Simulation summary

AM05 gives a 2D sheet of IPZr [P3m1] (1-layer-thick film) (remark: doubtful) an electron affinity of 4.6 eV.

LDA predicts that diamond-cubic Ge(0 0 1) (5.7 Å slab, dangling bonds saturated with H) has an electron affinity of 3.3 eV.

rev-vdW-DF2 predicts that a 2D sheet of PtSSe [P21/m] (1-layer-thick film) has an electron affinity of 4.7 eV.

r²SCAN+rVV10 gives a sheet of Sn2PtS3Se3 [Cm] (1 layer) (remark: doubtful) an electron affinity of 4.7 eV.

PBE predicts that SSb2Te2(0 1 0) [C2/m] (4.1 Å thick film) has an electron affinity of 3.7 eV.

RPBE gives Cu3InO2(0001) [R-3m] (9.8 Å thick film) an electron affinity of 4.1 eV.

HSE06@PBE gives the (010) surface of YTaO4 [P21/c] (7.4 Å film) an electron affinity of 3.3 eV.

HSE06@PBE gives the (110) surface of 3C-SiC [F-43m] (15.4 Å film, hydrogen-capped) an electron affinity of 3.1 eV.

LDA gives AsIMg2(11-20) [P3m1] (6.2 Å thick film) an electron affinity of 4.3 eV.

PBE gives the (110) surface of Ba3ZnP2S [P4/mmm] (13.2 Å film) an electron affinity of 2.9 eV.

PW91 gives a 2D sheet of 2H-S2W [P63/mmc] (1-layer-thick film) an electron affinity of 3.8 eV. When S2W (R3m) is measured, the electron affinity is 3.62 eV (film, 1 layer, inverse photoemission with UPS).

HSE06@PBE gives CsRbSe(1 0 0) [P4/nmm] (5.7 Å thick film) an electron affinity of 1.3 eV.